Calculated properties

Al2NP (#156), (10-10)-plane biaxial strain: -2.25%, cell clamped out of plane | MACE-MPA-0 (machine-learned potential) | lowest ω_opt(Γ) (< 0 if imaginary): 158.0 cm⁻¹
InBAsP (#160) | PET-MAD-S 1.6 (machine-learned potential) | lowest ω_opt(Γ) (< 0 if imaginary): 82.64 cm⁻¹
LaBi3 (#221) | PBE | cell volume per atom: 31.7 Å^3/atom
Mg3WS6 (Fm-3m) | revPBE | calculated E_gap: 0.00 eV
ordered Mg0.75Zn0.25S (#156) | r²SCAN | cell volume per atom: 21.8 Å^3/atom
ordered Hf0.5Zr0.5S2 (#1) | rev-vdW-DF2 (remark: doubtful: it relaxed to a cell whose proportions differ from the given one's by over 8%) | calculated E_gap: 0.80 eV
WZrS4 (#187) | PBE+D3(BJ) | C44: 9.25 GPa
ordered W0.5Mo0.5O3 (#99), under biaxial strain of -2.4% in the (001) plane | HSE06@PBE | calculated minimum direct band gap: 1.792 eV
nickeline (NiAs) (P63/mmc), -2.4% biaxial strain in the (0001) plane | r²SCAN | density of states N(E) averaged over approximately E_F ± 0.2 eV: 0.469 states/eV per atom | total energy per atom referenced to zero strain: 13.35 meV atom⁻¹ | average in-plane normal stress (+ tensile, − compressive): -6.378 GPa
NiPt (#3), -1.6% uniaxial strain parallel to [001] | PBE | calculated E_gap: 0.00 eV [lab value: unstrained Pt0.5Ni0.5 (alloy, disordered fcc, Fm-3m): band gap 0 eV (a metal, no gap)]
LaVO3 (lanthanum vanadium trioxide) (#167) | AM05 | cell volume per atom: 11.7 Å^3/atom [lab value: LaVO3 (Pnma): volume 12.08 Å³/atom (diffraction)]
ordered Na0.5Li0.5MgF3 (#38) | r²SCAN | cell volume per atom: 10.2 Å^3/atom